Experimentally, CsSnCl2Br (alloy, Pm-3m) has a band gap of 2.42 eV (diffuse reflectance). Calculations on CsSnCl2Br (P4/mmm) with HSE06@PBE yield a calculated E_gap of 1.06 eV.
With LDA, we obtain for ordered Hf0.5Zr0.5GeO4 (#3) an average electron effective mass of 0.64 mₑ.
With PBEsol, we obtain for an atomically thin sheet of InGaSe3 (uniaxial strain of -1% in the sheet plane, transverse to the shortest primitive vector) (remark: doubtful) a VBM depth below vacuum of 6.05 eV.
With PBEsol, we obtain for Zr2TiN3 (#164) (-1% isotropic strain within the (0001) plane) a lattice parameter a of 3.117 Å, a lattice parameter c of 7.747 Å, a D_calc of 6.937 g/cm3, an average distance from each atom to its closest neighbor of 2.199 Å, a distance from titanium to the closest atom in its first coordination shell of 2.149 Å and a longest Ti–neighbour distance in the first coordination sphere of 2.149 Å.